zincblende zinc selenide [F-43m, cubic]
functional: rSCAN
cell volume per atom: 22.7 Å3/atom
lab value: volume = 22.76 Å³/atom (diffraction)

MgCuPdZn [F-43m, cubic]
functional: r2SCAN-L
cell volume per atom: 14.5 Å3/atom